Simulation summary

Compound & Symmetry & Case & Method & Remark & Result & measured \\
\hline
trigonal CdZrCSe & P3m1, trigonal & - & DFT (LDA) & doubtful: it includes the strain energy of another functional's geometry & ΔH_f 0.1 eV/atom & - \\
rhombohedral CrAsBr & R3m, rhombohedral & - & WC & - & maximum site-projected spin moment 2.322 Bohr magnetons & - \\
orthorhombic Ga3AlP4 & Amm2, orthorhombic & - & HSE06@PBE & - & computed largest spacing between adjacent energy levels near the Fermi level 2.279 eV; computed HOMO-LUMO gap 2.279 eV & - \\
rock-salt zirconium monocarbide & - & - & rSCAN & doubtful: it includes the strain energy of another functional's geometry & ΔH_f -1.1 eV/atom & formation enthalpy -207.1 kJ/mol (298 K) \\
graphite (carbon) & P63/mmc, hexagonal & nanosheet, 1 layer thick & rev-vdW-DF2 & doubtful & work function 4.4 eV & C (graphene monolayer, P63/mmc): work function 4.4 eV (monolayer, UPS) \\
hydrophilite (calcium chloride) & - & - & HSE06@PBE & - & computed band gap 7.1 eV & band gap 10.5 eV (single crystal, XPS and quantum yield) \\
monoclinic GeSi2N4 & P21/m, monoclinic & - & DFT (PBEsol) & doubtful: it includes the strain energy of another functional's geometry & ΔH_f -0.8 eV/atom & - \\
hexagonal Ti3Co3Ge2Si & P-6, hexagonal & - & DFT (PBEsol) & - & density of states within about 0.4 eV of the Fermi energy 0.751 states/eV per atom & - \\
orthorhombic CoNiGeSi(010) & Pmc21, orthorhombic & film 17.7 angstroms in thickness & DFT (PBE) & - & density of states within about 0.2 eV of the Fermi energy 0.374 states/eV per atom & - \\
2H-indium(III) arsenide & - & neutral antisite arsenic on the indium sublattice, 36-atom simulation cell & DFT (r2SCAN) & doubtful & total magnetic moment per cell 0.249 Bohr magnetons; maximum site-projected spin moment 0.027 Bohr magnetons & - \\
silicon & - & - & optB88-vdW & - & computed largest spacing between adjacent energy levels near the Fermi level 0.687 eV; computed HOMO-LUMO gap 0.687 eV & band gap 1.12 eV (cubic, 298 K) \\
wurtzite SiGe & P63mc & (11-20) surface, 3.9 Å film, hydrogen-capped & HSE06@PBE & - & ionization potential 5.9 eV & - \\
triclinic InAlAs2 & P1, triclinic & - & HSE06@PBE & - & computed largest spacing between adjacent energy levels near the Fermi level 1.317 eV; computed HOMO-LUMO gap 1.317 eV & - \\
rhombohedral In2Al5(11-20) & R-3m, rhombohedral & film 7.7 angstroms in thickness & DFT (PBE) & - & computed band gap 0.0 eV & - \\
chalcopyrite NaPN2 & I-42d & (110) surface, 7.0 Å film & HSE06+D3(BJ)-ATM & - & computed band gap 4.3 eV & - \\
monoclinic Y2HfSiO7(010) & Cm, monoclinic & film 13.8 angstroms in thickness & HSE06@PBE & - & computed direct band gap 5.599 eV & - \\
rhombohedral Hf5C2N3(100) & R-3m, rhombohedral & film 11.1 angstroms in thickness & DFT (PBEsol) & - & work function 4.5 eV & - \\
trigonal InGaSb2(11-20) & P3m1, trigonal & film 9.1 angstroms in thickness & DFT (PBEsol) & doubtful: it includes the strain energy of another functional's geometry & surface energy 0.4 J m⁻² & - \\
rhombohedral KNaSb2O6 & R3, rhombohedral & - & DFT (PBE) & doubtful: it includes the strain energy of another functional's geometry & ΔH_f -1.4 eV/atom & - \\
orthorhombic Mo3ReS8 & Pmm2, orthorhombic & neutral molybdenum monovacancy (site 3 of 3), 24-atom host supercell, chemical potentials taken from the elemental phases & optB88-vdW & - & ΔE_f 6.3 eV & - \\
orthorhombic SbVTe4 & Pmn21, orthorhombic & - & DFT (PBEsol) & - & ΔH_f -0.1 eV/atom & - \\
hexagonal sodium bismuthide(0001) & P63/mmc, hexagonal & film 5.6 angstroms in thickness & DFT (r2SCAN) & - & average nearest-neighbor distance 3.284 angstrom; film thickness (nucleus to nucleus) 2.780 angstrom; shortest interatomic distance 3.284 angstrom & - \\
rhombohedral Sc2CO & R-3m, rhombohedral & - & DFT (LDA) & - & computed band gap 0.0 eV & - \\
rock-salt lead(II) selenide & - & neutral selenium monovacancy, 32-atom simulation cell & DFT (PBE) & doubtful: the moment doesn't fit the electron count, so bands are partly filled on this k-mesh & computed HOMO-LUMO gap 0.000 eV & - \\